Relaxed structures from a DFT study of Hf on Ge's site in GeSe2 (I-42d)

They can include metastable forms and reference structures, such as a clean host or a free molecule. Learned potentials proposed many of the starting structures, and made any amorphous part.

A periodic cell (Ge15HfSe32, charge -1, atomic moments summing to 0.7 μB), relaxed in r2SCAN+rVV10 with forces of up to 0.20 eV/Å left:
48
Lattice="-11.5864 0 0 0 -11.5864 0 -5.7932 -5.7932 9.6418" pbc="T T T"
Ge -5.737 -11.575 0.007
Ge -5.785 -5.763 0.048
Se -1.376 -1.341 0.956
Se -10.031 -9.991 1.089
Se -4.35 -10.106 1.245
Se -7.246 -7.25 1.196
Se -1.429 -7.276 1.159
Se -10.234 -4.441 1.269
Se -4.32 -4.338 1.256
Se -7.142 -1.41 1.272
Ge -11.539 -8.71 2.348
Ge -11.721 -2.842 2.283
Ge -5.81 -8.671 2.435
Ge -5.728 -2.864 2.486
Se -10.136 -13.023 3.403
Se -13.002 -10.185 3.501
Se -10.187 -7.244 3.646
Se -4.279 -7.246 3.554
Se -7.234 -4.31 3.615
Se -13.074 -4.243 3.623
Se -4.339 -13.022 3.723
Se -7.225 -10.099 3.701
Ge -14.4 -8.711 4.725
Ge -8.788 -2.874 4.708
Ge -8.713 -8.661 4.859
Ge -14.547 -14.503 5.055
Se -12.958 -7.207 5.837
Se -10.272 -4.354 5.81
Se -7.34 -13.049 5.952
Se -12.978 -12.904 5.998
Se -4.275 -10.064 5.993
Se -7.286 -7.131 6.021
Se -10.16 -10.122 6.054
Se -4.65 -4.843 6.616
Ge -8.815 -5.673 7.145
Ge -8.722 -11.599 7.215
Ge -14.414 -11.499 7.215
Ge -14.413 -6.113 7.361
Se -15.889 -12.992 8.324
Se -13.012 -16.044 8.373
Se -7.213 -10.172 8.362
Se -10.157 -7.21 8.357
Se -7.637 -15.782 8.523
Se -10.131 -13.009 8.492
Se -13.026 -10.092 8.529
Se -15.528 -7.605 8.774
Hf -5.589 -5.65 9.128
Ge -5.79 -11.625 9.581
